MnO2 (space group I4/m) / HSE06 (remark: without scattering by spins) / lattice thermal conductivity along the a axis at 300 K from the Boltzmann transport equation with HSE06 37.36 W m⁻¹ K⁻¹ / b-axis lattice thermal conductivity at 300 K (HSE06, phonon BTE) 37.36 W m⁻¹ K⁻¹ / HSE06 κph(300 K) along the crystallographic c axis from the Peierls–Boltzmann equation 108.29 W m⁻¹ K⁻¹ / average isotopically pure lattice thermal conductivity at 300 K (BTE, HSE06) 61.08 W m⁻¹ K⁻¹ / maximum directional lattice thermal conductivity κ_lat at T = 300 K (BTE with HSE06 force constants) 108.29 W m⁻¹ K⁻¹; vs measured: thermal conductivity 0.65 W/(m K) (α, 300 K, n-type, hydrothermally synthesized sample)
CaTi2SnO6 (calcium titanium tin oxide) (space group #38) / r²SCANh / ε∞ 4.77 / min. optical phonon freq. (Γ point) 112 cm^-1 / maximum zone-center phonon frequency with LO-TO splitting 912 cm^-1
Cu2CoO4 (copper cobalt oxide) (space group #227) / r²SCAN+U / r2SCAN+U BTE phonon MFP at 50% thermal conductivity accumulation at 300 K 201.7 nm / four-phonon contribution to the total scattering rate of heat-carrying phonons at 300 K (BTE, r2SCAN+U) 3.8 % / fraction of bulk lattice thermal conductivity retained at a grain size of 50 nm (300 K, r2SCAN+U) 29.1 %
K4GeSe4 (space group P-43n) / r²SCAN+rVV10 / net spin moment 0.00 μB per atom
Li2SrSiO4 (lithium strontium orthosilicate) (space group #152) / strained cells' levels (r²SCAN, without spin-orbit coupling) / DP constant for holes 2.4 eV
Si2BP (space group I-42d) / AMSET (on r²SCAN's bands) / electron drift mobility in the photodiode 1283.3 cm²/(V s) / hole mobility in the photodiode 1427.8 cm²/(V s)
chalcopyrite CuAlS2 (space group I-42d), (110) surface / r²SCAN+rVV10 / E_surf 0.78 J/m2
TlAgO2 (thallium silver oxide) (space group #166) / r2SCAN / incompressibility 105 GPa
AlO(OH) (space group Pmn21) / r2SCAN / shear elastic modulus 147 GPa / tensile modulus 344 GPa; vs measured: shear modulus 145.2 GPa (single crystal, Brillouin scattering)
GdMoO4Cl (space group #12) / r²SCAN+U / calculated minimum vertical gap between the valence and conduction bands 3.41 eV
Al2CO (aluminum monoxycarbide) (space group #166) / r2SCAN / static k value 14.5
Ca2BiO2(AsO4) (space group Cmc21) / HSE06, on the structure from r²SCAN / ε∞ (HSE06) 3.39
Ti3V2O9 (titanium vanadium oxide) (space group #15) / r²SCAN+U / atomic volume 10.4 Å3/atom
BiCdO2Cl (space group #11) / r²SCAN+D4 (remark: without LO-TO splitting) / maximum zone-center phonon frequency (no LO-TO splitting) 570 cm^-1
PbGa2O4 (space group Ama2) / r2SCAN / net spin moment 0.00 μB per atom
CaAu2O4 (calcium gold oxide) (space group #141) / r²SCAN+U / ρ 6.99 g cm⁻³ / ΔE vs. competing phases 201 meV/atom
Nd2Pt3P (neodymium platinum phosphide) (space group #69) / r2SCAN / formation energy -1.28 eV/atom
ordered W0.5Mo0.5 (space group #65), (1 3 1) surface / r2SCAN / E_surf 3.43 J/m2
La5Te5S2 (space group C2/m) / r²SCAN+rVV10 / second-highest principal plasma energy divided by the highest 0.58 / solar-weighted absorptance of a planar surface 74 % / visible light transmittance of a film 10 nm thick 68 % / localized surface plasmon resonance quality factor −ε1/ε2 at 633 nm 0.00 / spectral reflectance at 633 nm 25 % / variation of reflectance R with polarisation at 633 nm 1 points
intermetallic Pt8Zn (space group #139), (3 0 1) surface / r2SCAN / E_surf 1.66 J/m2
intermetallic Er2Fe3Al (space group #166), (10-17) surface / r2SCAN / E_surf 1.67 J/m2
Bi4TeSe2 (space group #166), (10-17) surface / r²SCAN+D4 / WF 4.17 eV
BiTe (bismuth monotelluride) (space group #164) / r²SCAN+rVV10 / formation energy -0.23 eV/atom; vs measured: formation enthalpy -34 kJ/mol (298 K, EMF of concentration cells)
MoSi2-type Ti2Zn / phonons alone in r²SCAN, at 300 K / r2SCAN electron mean free path at 300 K, including any spin-orbit correction 2.7 nm / phonon-limited electrical resistivity at 300 K (r2SCAN, including any spin-orbit correction) 45.52 micro-ohm cm
ordered CdSn0.5Ge0.5P2 (space group #82) / r²SCANh / net spin moment 0.00 μB per atom
Y5Ir4Si10 (yttrium iridium silicide) (space group #127) / a learned potential, harmonic, on a structure that the potential relaxed and DFT didn't / minimum optical mode frequency at Γ from a machine-learning force field (MLFF, imaginary modes negative) 49 cm^-1 / MLIP highest zone-center phonon frequency without the non-analytical correction 448 cm^-1 / phonon ω_min over cell-doubling q (ML potential, < 0 if imaginary) 35 cm^-1 / largest imaginary phonon frequency from a machine-learning potential (given as negative, 0 if none) 0 cm^-1 / maximum phonon frequency (machine-learning potential) 457 cm^-1 / first moment of the normalised phonon DOS from a machine-learned potential 218 cm^-1
Li7NbO6 (lithium niobium oxide) (space group #146) / r2SCAN / net spin moment 0.00 μB per atom
V5Ge (space group P42/mmc) / r2SCAN / shear elastic modulus 89 GPa / tensile modulus 230 GPa
NaBaP (sodium barium phosphide) (space group #189) / r2SCAN / phononic thermal conductivity κph parallel to the crystallographic a axis at 300 K from the BTE at the r2SCAN level 1.81 W m⁻¹ K⁻¹ / κ_lat,b (300 K, BTE, r2SCAN) 1.81 W m⁻¹ K⁻¹ / c-axis lattice thermal conductivity at 300 K from the Boltzmann transport equation with r2SCAN 2.50 W m⁻¹ K⁻¹ / phonon mean free path at which the normalized cumulative κL reaches 0.5 (BTE with r2SCAN, T = 300 K) 28.1 nm / lattice contribution to the thermal conductivity at 300 K (directional average, single isotope per element, r2SCAN + BTE) 2.04 W m⁻¹ K⁻¹ / four-phonon scattering fraction for heat-carrying modes at 300 K from the Boltzmann transport equation with r2SCAN 6.9 %
Dy4AlS2 (dysprosium aluminum sulfide) (space group #63) / r2SCAN / incompressibility 79 GPa
TaFeGe (space group Pnma), no spin / r2SCAN / formation energy -0.17 eV/atom
B6P (boron subphosphide) (space group #166), (12-32) surface / r2SCAN (remark: may be polar) / E_surf 3.10 J/m2